Computed values

trigonal ordered Sn0.5Ge0.5 in P-3m1, No. 164 | GFN1-xTB (tight binding) | volume: 28.5 Å³ per atom
tetragonal BaF6Li2Sr in P4/mmm, No. 123 | DFT (PBEsol) | volume: 11.8 Å³ per atom
demicheleite-(Br) (BiBrS), +1.5% [010] uniaxial strain | DFT (LDA) | volume: 25.9 Å³ per atom; vs observed: unstrained BiBrS (Pnma): volume 26.00 Å³/atom (diffraction)
CuZr in Cm | DFT (PBEsol) | volume: 16.9 Å³ per atom
monoclinic ordered Ge0.75Si1.25C in Pm, No. 6, (100) in-plane biaxial strain of -1.2% | DFT (PBE) | volume: 13.6 Å³ per atom
monoclinic Ga4O8Sn in C2/m, No. 12 | MACE-MPA-0 (machine-learned potential) | volume: 12.0 Å³ per atom
trigonal CoCu2 in P-3m1, No. 164 | EAM (force field) | volume: 11.6 Å³ per atom
YSc2GaN4 in I4/mmm | DFT (PBEsol) | volume: 11.7 Å³ per atom
trigonal Ga2InN3 in P3m1, No. 156 | DFT (PBE) | volume: 13.2 Å³ per atom
C2Ca-II | PET-MAD-S 1.6 (machine-learned potential) | volume: 16.4 Å³ per atom; vs observed: C2Ca (P-1): volume 16.32 Å³/atom (diffraction)
trigonal IKPtS6 in P312, No. 149 | MACE-MPA-0 (machine-learned potential) | volume: 30.0 Å³ per atom
1T-HfSe2 | PET-MAD-S 1.6+D3(BJ) (machine-learned potential) | volume: 25.1 Å³ per atom
rock-salt CTi in Fm-3m, No. 225, external pressure of 7.5 GPa | SCAN | volume: 9.8 Å³ per atom; vs observed: CTi (Fm-3m) at ambient pressure: volume 10.13 Å³/atom (diffraction)
cubic Ca2O6SiTi in Fm-3m, No. 225, (001) in-plane biaxial strain of +4.5% | PET-OMat-S (machine-learned potential) | volume: 11.1 Å³ per atom; vs observed: unstrained Ca2O6SiTi (Fm-3m): volume 10.17 Å³/atom (diffraction)
β-N4Si3 in P63/m, No. 176, starting from the P63 structure | DFT (PBEsol) | volume: 10.5 Å³ per atom; vs observed: volume 10.40 Å³/atom (295 K, diffraction)
tetragonal Li6SiTe8W in P-42m, No. 111, (001) in-plane biaxial strain of +1.6% | DFT (PBE) | volume: 37.5 Å³ per atom
orthorhombic AsBInP in Pmm2, No. 25 | DFT (PBEsol) | volume: 18.7 Å³ per atom
monoclinic O4SnZr in P2/c, No. 13 | DFT (PBEsol) | volume: 14.3 Å³ per atom
TaS4 in P4/mcc | SCAN | volume: 18.6 Å³ per atom
cubic Fe3O4 | PET-OMat-S (machine-learned potential) | volume: 11.2 Å³ per atom; vs observed: volume 10.56 Å³/atom (diffraction)
monoclinic HfMg4O8Sn in P2/m, No. 10 | DFT (r2SCAN) | volume: 11.1 Å³ per atom
orthorhombic HfSi in Cmmm, No. 65 | DFT (r2SCAN) | volume: 17.5 Å³ per atom; vs observed: HfSi (Pnma): volume 16.97 Å³/atom (diffraction)
hexagonal CuNb in P-6m2, No. 187 | PET-OMat-S (machine-learned potential) | volume: 15.6 Å³ per atom
ZnO in F-43m | DFT (PBEsol) | volume: 11.8 Å³ per atom; vs observed: ZnO (P63mc): volume 11.90 Å³/atom (293 K, diffraction)